Computed values

| Formula | Space group | experiment | Functional | Remark | Result |
|---|---|---|---|---|---|
| orthorhombic Cr7C3 (heptachromium tricarbide) | Pnma, orthorhombic | a = 4.526, b = 7.01, c = 12.142 Å (diffraction, on the paper's own axes) | r²SCAN-L | - | lattice parameter a 4.511 Å; unit cell dimension b 6.859 Å; unit-cell parameter c 12.090 Å |
| orthorhombic Sr2SnSe5 | P21212, orthorhombic | a = 12.057, b = 16.583, c = 8.639 Å (293 K, diffraction, on the paper's own axes) | rVV10 | - | lattice parameter a 12.301 Å; unit cell dimension b 16.805 Å; unit-cell parameter c 8.701 Å |
| rhombohedral Na2SrGeS4 | R3c, rhombohedral | a = 23.543, c = 6.946 Å (296 K, diffraction) | HSE06+D3 | - | lattice parameter a 23.086 Å; unit-cell parameter c 6.833 Å |
| CsCl-type YMg | - | a = 3.81 Å (diffraction) | vdW-DF2 | - | lattice parameter a 3.822 Å |
| tetragonal Sr2CuO2Br2 | I4/mmm, tetragonal | a = 3.991, c = 17.136 Å (single crystal, single-crystal X-ray diffraction) | RPBE | it relaxed far from the starting structure | lattice parameter a 4.041 Å; unit-cell parameter c 22.073 Å |
| orthorhombic RbCuZrSe3 | Cmcm, orthorhombic | a = 3.895 Å (single crystal, 293 K, single-crystal X-ray diffraction, on the paper's own axes) | r²SCAN+rVV10 | - | lattice parameter a 3.891 Å; unit cell dimension b 15.067 Å; unit-cell parameter c 10.187 Å |
| LiAlO2 | P41212 | a = 5.169, c = 6.267 Å (γ) | rVV10 | - | lattice parameter a 5.213 Å; unit-cell parameter c 6.288 Å |
| tetragonal Fe2As (diiron arsenide) | P4/nmm, tetragonal | a = 3.627, c = 5.973 Å (Cu2Sb type) | PBE+D3 | - | lattice parameter a 3.561 Å; unit-cell parameter c 5.829 Å |